Calculated properties

Within MACE-MPA-0 (machine-learned potential), HgZn3S4 (P3m1) is found to have a formation energy of -0.62 eV/atom.
Co2VO3F3 (#31) was studied in PBE+U, where its formation energy equals -2.23 eV/atom.
Na2CoC2O6 (P-1) was studied in PBE+U, where its formation energy equals -1.90 eV/atom.
Within r2SCAN, In2GeSiO7 (#8) (remark: doubtful: it includes the strain energy of another functional's geometry) is found to have a formation energy of -2.16 eV/atom.
MgCuH3F (Amm2) was studied in PET-MAD-S 1.6 (machine-learned potential), where its formation energy equals -0.67 eV/atom.
ordered Hf0.5Ti0.5I4 (#3) was studied in PBE+D3(BJ), where its formation energy equals -1.14 eV/atom.
rutile SnO2 was studied in PBE, where its formation energy equals -1.62 eV/atom. Measurements on it find a formation enthalpy of -580.7 kJ/mol (tetragonal, 298 K).
ZrMoS4 (#187) was studied in LDA (remark: doubtful: it includes the strain energy of another functional's geometry), where its formation energy equals -1.31 eV/atom.
Within PBEsol, HfZr2GeO8 (#166) is found to have a formation energy of -2.93 eV/atom.
HfSiO4 (#216) was studied in MACE-MPA-0 (machine-learned potential), where its formation energy equals -3.19 eV/atom. When HfSiO4 (I41/amd) is measured, the formation enthalpy is -2050 kJ/mol (powder, 298 K, drop solution calorimetry).
Within PBE, Y2PTe2O (#164) is found to have a formation energy of -1.04 eV/atom.
Sc4O3Se3 (#10) was studied in PBE, where its formation energy equals -2.32 eV/atom.
Within PBEsol, Ta3Ni8Al (#160) is found to have a formation energy of -0.31 eV/atom.
ordered W0.25Mo0.75Te2 (#44) was studied in LDA (remark: doubtful: it includes the strain energy of another functional's geometry), where its formation energy equals -0.15 eV/atom.
InLiSe (#123) was studied in WC (remark: doubtful: it includes the strain energy of another functional's geometry), where its formation energy equals -0.49 eV/atom.
MgHgS2 (P-4m2) was studied in PET-OMat-S (machine-learned potential), where its formation energy equals -0.77 eV/atom.